When Sn2Ge3Pb3 in Pm, no. 6 is calculated with SevenNet-0 (machine-learned potential) (remark: without LO-TO splitting), the top zone-centre optical mode is 190 1/cm.
When B2 TiRu in Pm-3m is calculated with DFT-PBEsol (remark: without LO-TO splitting), the top zone-centre optical mode is 230 1/cm.
When Mg2Zn3O5 (magnesium zinc oxide) in Imm2, no. 44 is calculated with MACE-MPA-0 (machine-learned potential) (remark: without LO-TO splitting), the top zone-centre optical mode is 550 1/cm.
When a free-standing 2D crystal of MoTe2 (molybdenum ditelluride) (+2.4% equibiaxial in-plane strain) is calculated with Stillinger-Weber (force field) (remark: without LO-TO splitting), the top zone-centre optical mode is 332 1/cm.
We ran DFT-PBE on tetragonal barium peroxide (+2% equibiaxial strain in (110)) (remark: without LO-TO splitting) and found that its top zone-centre optical mode is 868 1/cm. Measurements on unstrained BaO2 (I4/mmm) find a highest zone-centre phonon of 843 cm⁻¹ (powder, Raman).
When cubic Pt3Al is calculated with DFT-PBE (remark: without LO-TO splitting), the top zone-centre optical mode is 206 1/cm.
When rock-salt niobium(IV) carbide in Fm-3m, no. 225 (-4.5% biaxial strain in (111), no Poisson relaxation) is calculated with MACE-MPA-0 (machine-learned potential) (remark: without LO-TO splitting), the top zone-centre optical mode is 553 1/cm. Experiment gives unstrained NbC (Fm-3m) a zone-centre TO phonon of 17 THz (zone-centre optical mode, TO and LO not distinguished).
When rock-salt AlAs in Fm-3m is calculated with PET-MAD-S 1.6 (machine-learned potential) (remark: without LO-TO splitting), the top zone-centre optical mode is 192 1/cm. Measurements on AlAs (zinc blende, F-43m) find a highest zone-centre phonon of 363 cm⁻¹ (Raman).
We ran DFT-PBEsol on Sr2ZnN2 (strontium zinc nitride) in I4/mmm, no. 139 (+2% biaxial strain in (100), no Poisson relaxation) (remark: without LO-TO splitting) and found that its top zone-centre optical mode is 629 1/cm.
When Cs2LiSbI6 in Fm-3m, no. 225 is calculated with SevenNet-0 (machine-learned potential) (remark: without LO-TO splitting), the top zone-centre optical mode is 153 1/cm.
When TiV intermetallic in R-3m, no. 166 is calculated with MEAM (force field) (remark: without LO-TO splitting), the top zone-centre optical mode is 285 1/cm.
We ran r2SCAN+D3(BJ) on 1T-titanium diselenide (-1% equibiaxial strain in (0001)) (remark: without LO-TO splitting) and found that its top zone-centre optical mode is 314 1/cm.
When a free-standing 2D crystal of CdSe (cadmium selenide) is calculated with PET-OMAD-S (machine-learned potential) (remark: without LO-TO splitting), the top zone-centre optical mode is 222 1/cm.
When ZnSiN2 (zinc silicon nitride) in P3m1, no. 156 (+1.6% uniaxial strain parallel to [1-100]) is calculated with DFT-PBEsol (remark: without LO-TO splitting), the top zone-centre optical mode is 993 1/cm.
When Na2GeO3 (sodium germanate) in Cmc2_1, no. 36 is calculated with DFT-PBEsol (remark: without LO-TO splitting), the top zone-centre optical mode is 774 1/cm.
We ran GFN1-xTB (tight binding) on zinc-blende gallium(III) arsenide in F-43m, no. 216 (-1.5% equibiaxial strain in (001)) (remark: without LO-TO splitting) and found that its top zone-centre optical mode is 219 1/cm. Measurements on unstrained GaAs (F-43m) find a highest zone-centre phonon of 268.2 cm⁻¹ (far-infrared ellipsometry).
When Sn2HfNbO6 (tin hafnium niobium oxide) in P4/mmm, no. 123 is calculated with DFT-PBEsol (remark: without LO-TO splitting), the top zone-centre optical mode is 706 1/cm.
When CsNaF2 (cesium sodium fluoride) in R-3m, no. 166 is calculated with DFT-PBE (remark: without LO-TO splitting), the top zone-centre optical mode is 254 1/cm.
We ran PET-MAD-S 1.6 (machine-learned potential) on InSc4N5 (indium scandium nitride) in I4/m, no. 87 (remark: without LO-TO splitting) and found that its top zone-centre optical mode is 548 1/cm.
We ran MACE-MPA-0 (machine-learned potential) on NaMo2O4 (sodium molybdenum oxide) in Fd-3m, no. 227 (remark: not the ground state; without LO-TO splitting) and found that its top zone-centre optical mode is 484 1/cm.
When a sheet of HfSTe is calculated with DFT-PBE (remark: without LO-TO splitting), the top zone-centre optical mode is 283 1/cm.
When delafossite copper indium oxide is calculated with MACE-MPA-0 (machine-learned potential) (remark: without LO-TO splitting), the top zone-centre optical mode is 581 1/cm. Experimentally, it has a highest zone-centre phonon of 678 cm⁻¹ (3-layer polytype, powder, Raman).
We ran PET-MAD-S 1.6+D3(BJ) (machine-learned potential) on Al2O3 (aluminium oxide) in R3m, no. 160 (-2.4% uniaxial strain parallel to [0001]) (remark: without LO-TO splitting) and found that its top zone-centre optical mode is 859 1/cm. In experiments on unstrained Al2O3 (corundum, R-3c), the highest zone-centre phonon is 751 cm⁻¹ (ceramic, Raman backscattering).
We ran DFT-PBEsol on Cu4In3ScO8 (copper indium scandium oxide) in P2/m, no. 10 (remark: without LO-TO splitting) and found that its top zone-centre optical mode is 719 1/cm.
When Ga2AlAs3 (gallium aluminum arsenide) in Imm2, no. 44 (+3% equibiaxial strain in (001)) is calculated with GFN1-xTB (tight binding) (remark: without LO-TO splitting), the top zone-centre optical mode is 304 1/cm.
We ran SevenNet-l3i5+D3(BJ) (machine-learned potential) on SnZnO2 (tin zinc oxide) in P4mm, no. 99 (remark: without LO-TO splitting) and found that its top zone-centre optical mode is 499 1/cm.
When WMoSe3Te in P3m1 (-2.25% uniaxial strain along [1-100]) is calculated with DFT (LDA) (remark: without LO-TO splitting), the top zone-centre optical mode is 347 1/cm.
When SnSi7 in Pm is calculated with GFN1-xTB (tight binding) (remark: without LO-TO splitting), the top zone-centre optical mode is 467 1/cm.
We ran PET-OMAD-S (machine-learned potential) on ZnTe (zinc telluride) in P6_222, no. 180 (remark: without LO-TO splitting) and found that its top zone-centre optical mode is 203 1/cm. Experiment gives ZnTe (F-43m) a highest zone-centre phonon of 176.8 cm⁻¹ (inelastic neutron scattering at room temperature).
We ran PET-OMat-S (machine-learned potential) on Ni4Al3Pt intermetallic in Im-3m, no. 229 (remark: without LO-TO splitting) and found that its top zone-centre optical mode is 326 1/cm.
We ran rigid-ion Morse (force field) on BaCaGe2O6 in P4/mmm (remark: without LO-TO splitting) and found that its top zone-centre optical mode is 802 1/cm.
When Sr2NCl (strontium nitride chloride) in R-3m, no. 166 (-4.5% biaxial strain in (0001), no Poisson relaxation) is calculated with PET-MAD-S 1.6 (machine-learned potential) (remark: without LO-TO splitting), the top zone-centre optical mode is 435 1/cm.